Q: What does r2SCAN give for Be₂Cu₆Si₃ in Ibam?
A: The √⟨v_F²⟩ is 5.91 10⁵ m/s, the a-axis plasma frequency is 4.30 eV, the plasma frequency along the b axis is 3.78 eV and the unscreened plasma frequency along c is 4.98 eV.

Q: What does DD-r2SCANH with spin-orbit coupling give for Be4Te3Se in P-43m?
A: The offset of the lowest direct gap above the band gap computed with DD-r²SCANH is 0.00 eV.

Q: What does r2SCAN give for Ge₃Nb₂Zr₃ in P6₃/mcm?
A: The rigidity modulus is 71.9 GPa and the E is 186 GPa.

Task: estimate the HSE06 result for Ga2AlN3 in Cmc21.
Answer: theoretical E_gap 4.02 eV
As measured, Ga2AlN3 (alloy, P63mc) has a band gap of 4.09 eV (film, photoluminescence peak).

Task: estimate the r2SCAN result for H₂N₆Ti₂Zr₅ in R3̄m.
Answer: K0 240 GPa

Task: estimate the r2SCAN+rVV10 result for PbSn3Ge2Te6 in P3m1.
Answer: formation enthalpy -0.22 eV atom⁻¹

Q: What does r2SCAN give for a (0001)-oriented Fe₄O₇Sr surface in P312?
A: The specific surface energy is 1.07 J m⁻².

Task: estimate the DD-RSH-CAM with spin-orbit coupling result for BIT in I4̄3d.
Answer: theoretical E_gap 5.51 eV
As measured, Bi4Ti3O12 (phase not stated) has a band gap of 3.1 eV.

Task: estimate the r2SCAN+rVV10 result for Ru2TiGe in P4/mmm.
Answer: net magnetic moment μ 0.00 μB per atom

Q: What does r2SCAN give for Sc2Ti3Ni4ZnSn5 in Imm2?
A: The density is 6.83 g cm⁻³ and the atomization energy per atom is 4.47 eV atom⁻¹.

Q: What does HSE06 give for Lu2Hf2O7 in C2/m?
A: The phonon thermal conductivity along a at room temperature from the BTE with HSE06 force constants is 5.82 W/(m K), the lattice thermal conductivity along the b axis at room temperature from the Boltzmann transport equation with HSE06 is 5.38 W/(m K), the BTE-predicted c-direction phonon thermal conductivity κph at room temperature in HSE06 is 5.33 W/(m K), the phonon mean free path at 50% cumulative lattice thermal conductivity at room temperature (BTE, HSE06) is 39.8 nm, the directionally averaged lattice thermal conductivity κL of the isotopically pure crystal at room temperature from the HSE06 phonon BTE is 5.52 W/(m K) and the four-phonon scattering rate normalized to the total rate for heat-carrying phonons at room temperature (BTE at the HSE06 level) is 11.6 %.

Task: estimate the strained cells' stresses (r2SCAN+rVV10) result for GaInTe₄Tl₂ in P4/nbm (temperature: 600, bands: hse06, carriers: electrons, doping: 19).
Answer: longitudinal elastic constant cl (input to AMSET) 49 GPa

Q: What does r2SCAN give for Nb₃NiTi₄ in P4/mmm?
A: The net magnetic moment μ is 0.00 μB per atom.

Task: estimate the r2SCAN+rVV10 result for Mg2TeS in Pna21.
Answer: net magnetic moment μ 0.00 μB per atom

Task: estimate the r2SCAN+rVV10 result for CaHf₃S₆ in C2/m.
Answer: a-axis plasma frequency 4.42 eV, plasma frequency along the b axis 4.53 eV, unscreened plasma frequency along c 1.94 eV and maximum plasma frequency over all directions 4.53 eV

Task: estimate the r2SCAN result for CaLaC4 in P4/mmm.
Answer: formation enthalpy -0.20 eV atom⁻¹